{"compound": "Ag2HgGeTe4", "space_group": "I-4", "method": "HSE06", "computed electronic band gap [eV]": 0.6}
{"compound": "Cd1 In2 Mg1 Pt2", "space_group": "P-4m2", "system": "biaxial ε_∥ = +1%, (001) plane", "method": "HSE06", "volume per atom [A^3/atom]": 22}
{"compound": "NiAs-type IrSb", "system": "ε_[1-100] = +1.2%, uniaxial", "method": "MACE-MPA-0 (machine-learned potential)", "min. optical phonon freq. at Γ (imag. as negative) [cm⁻¹]": 75.61}
{"compound": "Cd3 Li1 O4 Rb1", "space_group": "Cm", "method": "MACE-MPA-0 (machine-learned potential)", "min. optical phonon freq. at Γ (imag. as negative) [cm⁻¹]": 54.22}
{"compound": "Mn1 Sb2", "space_group": "I4/mcm", "method": "MS-B86bl", "DOS near E_F (about ±0.2 eV) [states/eV per atom]": 0.433, "highest spin magnetic moment among all atomic sites [μ_B]": 3.373, "expt.": "Mn1 Sb2 (Pnnm): ordered moment 2.7 μB (for Mn, 4 K, powder neutron diffraction)"}
{"compound": "CaZr2TeO8", "space_group": "Cmmm", "system": "-1.5% biaxial strain in the (001) plane", "method": "PBEsol", "remark": "without LO-TO splitting", "highest-frequency Γ mode without LO–TO splitting [cm⁻¹]": 798}
{"compound": "Nb2 S2 Se4 Ta1", "space_group": "P3m1", "method": "r²SCAN+rVV10", "remark": "without LO-TO splitting", "highest-frequency Γ mode without LO–TO splitting [cm⁻¹]": 376}
{"compound": "Cd3 Hg2 S5", "space_group": "I-4m2", "method": "PBEsol", "volume per atom [A^3/atom]": 25}
{"compound": "Al5PAsSb3", "space_group": "Imm2", "method": "r²SCAN", "remark": "doubtful", "⟨ε_∞⟩": 9.410, "directionally averaged long-wavelength refractive index": 3.068}
{"compound": "Cu1 La1 Sc2", "space_group": "P4mm", "system": "at the lattice parameters of LaY2Cu", "method": "HSE06", "remark": "without LO-TO splitting", "highest-frequency Γ mode without LO–TO splitting [cm⁻¹]": 157}
{"compound": "Pb4HgS3Se2", "space_group": "R3m", "method": "PBEsol", "harmonic mean of the directional hole effective masses [m0]": 0.346}
{"compound": "B2 Fe3 Pt1", "space_group": "Fmm2", "system": "at the lattice parameters of Fe3NiB2", "method": "PBEsol", "magnetic moment [μB per atom]": 0.9}
{"compound": "Bi1 N1 Y2", "space_group": "P4/nmm", "system": "biaxial ε_∥ = +2%, (110) plane", "method": "HSE06", "min. optical phonon freq. at Γ (imag. as negative) [cm⁻¹]": 46.92}
{"compound": "Bi2 Mg1 Te4", "space_group": "R-3m", "method": "r²SCAN+D3(BJ)", "remark": "without LO-TO splitting", "highest-frequency Γ mode without LO–TO splitting [cm⁻¹]": 216}
{"compound": "Al4 O8 Sn1", "space_group": "C2/m", "method": "HSE06+BSE", "binding energy of the first direct exciton [eV]": 0.894, "RI at 589 nm (incl. excitons)": 1.751}
{"compound": "Au2 Ca1 Se2", "space_group": "P-3m1", "method": "PBEsol", "bulk modulus B [GPa]": 51}
{"compound": "Cs4 Ir1 O4", "space_group": "C2/m", "method": "r²SCAN", "remark": "without LO-TO splitting", "highest-frequency Γ mode without LO–TO splitting [cm⁻¹]": 696}
{"compound": "B1 Lu1 Pt1 Rh2", "space_group": "P4/mmm", "method": "rev-vdW-DF2", "enthalpy of formation [eV per atom]": -0.8}
{"compound": "Ag1 In1 S4 Si1", "space_group": "I-4", "method": "r²SCAN", "enthalpy of formation [eV per atom]": -0.7}
{"compound": "Au1 Ru2 Y3", "space_group": "P4/mmm", "system": "under uniaxial strain of +3% in the [100] direction, other dimensions fixed", "method": "r²SCAN", "min. optical phonon freq. at Γ (imag. as negative) [cm⁻¹]": 56.15}
{"compound": "Al2 Ti1", "space_group": "P6222", "method": "PBEsol", "DOS near E_F (about ±0.2 eV) [states/eV per atom]": 1.254}
{"compound": "Ni6 Sn1 Ta1", "space_group": "P4/mmm", "system": "under biaxial strain of +2% in the (110) plane, other dimensions fixed", "method": "PBEsol", "remark": "without LO-TO splitting", "highest-frequency Γ mode without LO–TO splitting [cm⁻¹]": 241}
{"compound": "Hf1 O8 Sn2 Zr1", "space_group": "Immm", "method": "r²SCAN", "computed electronic band gap [eV]": 2.9}
{"compound": "O1 Ti1", "space_group": "P-62m", "system": "under biaxial strain of -2.4% in the (10-10) plane, other dimensions fixed", "method": "PBEsol", "min. optical phonon freq. at Γ (imag. as negative) [cm⁻¹]": 262.6}